Calculations on tetragonal PaSn4 (I4/m, #87) with GGA-PBEsol yield a volume of 24.8 Å³ per atom.

Calculations on cubic KSr3Ta4O12 (Im-3, #204) with r²SCAN yield a volume of 13.0 Å³ per atom.

With r2SCAN+rVV10, we obtain for rhombohedral NaBiTe2 (R-3m, #166) a volume of 32.3 Å³ per atom.

Calculations on monoclinic CsGa3S5 (P21/c, #14) with r2SCAN+rVV10 yield a volume of 26.0 Å³ per atom.

With r²SCAN, we obtain for tetragonal Be2SeS (P-42c, #112) a volume of 15.8 Å³ per atom.

With r²SCAN, we obtain for monoclinic actinium oxide (C2/m, #12) a volume of 18.5 Å³ per atom. Experiment gives Ac2O3 (P-3m1) a volume of 18.16 Å³/atom (diffraction).

With r2SCAN+rVV10, we obtain for orthorhombic KPbSb (Pnma, #62) a volume of 35.3 Å³ per atom.

Calculations on tetragonal GeRe2O6 (P42/mnm, #136) with r²SCAN yield a volume of 10.4 Å³ per atom.

Calculations on cubic Tl3NbS4 (I-43m, #217) with r2SCAN+rVV10 yield a volume of 27.8 Å³ per atom.

Calculations on trigonal KSr2Ta3O9 (P-3m1, #164) with r²SCAN yield a volume of 13.0 Å³ per atom.

Calculations on orthorhombic barium zinc oxysulfide (Cmcm, #63) with r2SCANh yield a volume of 19.5 Å³ per atom. In the lab, BaZnOS (Cmcm) shows a volume of 19.47 Å³/atom (240 K, diffraction).

Calculations on tetragonal Hf2ZrGeO8 (I-42m, #121) with r²SCAN yield a volume of 10.9 Å³ per atom.

Calculations on trigonal WBSe2S (P3m1, #156) with HSE06+D3 yield a volume of 16.8 Å³ per atom.

Calculations on trigonal HgGeTe (P3m1, #156) with r2SCAN+rVV10 yield a volume of 27.0 Å³ per atom.

With GGA-PBEsol, we obtain for TlCd4O5 (I4/m) a volume of 13.5 Å³ per atom.

With r²SCAN, we obtain for rhombohedral Sc4Ru5In (R-3m, #166) a volume of 16.3 Å³ per atom.

With r²SCAN, we obtain for triclinic Al7O3(PO4)5 (P1, #1) a volume of 13.5 Å³ per atom.

With r2SCANh, we obtain for GeTe (R-3m) a volume of 30.7 Å³ per atom. When GeTe (Fm-3m) is measured, the volume is 27.16 Å³/atom (diffraction).

With r2SCAN+rVV10, we obtain for TlGeS (P-3m1) a volume of 27.4 Å³ per atom.

With r²SCAN, we obtain for monoclinic Mg4HfN4 (P2/m, #10) a volume of 12.6 Å³ per atom.

With r²SCAN, we obtain for rhombohedral Sc4ZrC2N3 (R-3m, #166) a volume of 12.0 Å³ per atom.

With r²SCAN, we obtain for Sc6Zr2N7 (Fm-3m) a volume of 12.4 Å³ per atom.

Calculations on hexagonal Zr3TiN4 (P-6m2, #187) with GGA-PBEsol yield a volume of 11.2 Å³ per atom.

Calculations on tetragonal Rb2(OH)I (P4mm, #99) with r2SCAN+rVV10 yield a volume of 30.6 Å³ per atom.